First-principles data

Calculations on HgSb<sub>2</sub>O<sub>6</sub> [P-31m, trigonal] with HSE06 yield a theoretical bandgap energy of 2.2 eV.
With DD-r2SCANH with spin-orbit coupling, we obtain for Na<sub>4</sub>TlF<sub>5</sub> [R-3m, rhombohedral] a minimum direct energy gap less the fundamental gap with the dielectric-dependent hybrid DD-r²SCANH of 0.46 eV.
Calculations on Cs2PdI2Br4 [P4/mmm] (no spin) with HSEsol yield a theoretical direct gap E<sub>g</sub>^dir of 0.42 eV and a density ρ of 4.85 g/cm³.
With r²SCAN, we obtain for VMo<sub>3</sub>O<sub>6</sub> [R3, rhombohedral] a V/N of 11 Å3/atom.
With r2SCAN+rVV10, we obtain for Ba<sub>2</sub>MnS<sub>3</sub> [Pnma, orthorhombic] a net magnetic moment μ of 0.0 Bohr magnetons per atom.
With r²SCAN, we obtain for TlAlTe<sub>2</sub> [I-4m2, tetragonal] a theoretical bandgap energy of 0.7 eV.
Calculations on RbVF<sub>3</sub> [Fd-3m, cubic] with a test of r2SCAN+U's magnetic order (no splitting calculated) yield a mean AM spin splitting at the HSE06 level of 0.000 eV.
With r2SCAN+rVV10, we obtain for caesium sulfate [P6<sub>3</sub>mc, hexagonal] a V/N of 20 Å3/atom. Measurements on Cs2SO4 (Pnma) find a volume of 20.13 Å³/atom (diffraction).
Calculations on Li<sub>2</sub>LuAlO<sub>4</sub> [I-42m, tetragonal] with r²SCAN yield an ε<sub>elec</sub> from r2SCAN of 3.38.
Calculations on NaV<sub>2</sub>F<sub>5</sub> [I4mm, tetragonal] with r2SCAN+U yield an E<sub>form</sub> of -2.5 eV per atom.
With r2SCAN+rVV10, we obtain for Te2S7 [C2] (remark: the crystal is unstable) an energy release (−ΔE) on reactive uptake of O<sub>2</sub> of 3.77 eV per molecule.
Calculations on InAlAs<sub>2</sub> [Pmc2<sub>1</sub>, orthorhombic] with r2SCAN+rVV10 yield a density ρ of 4.80 g/cm³, a decomposition energy ΔE<sub>d</sub> (compound minus competing phases) of 13 meV atom⁻¹ and a cohesion energy of 3.60 eV per atom.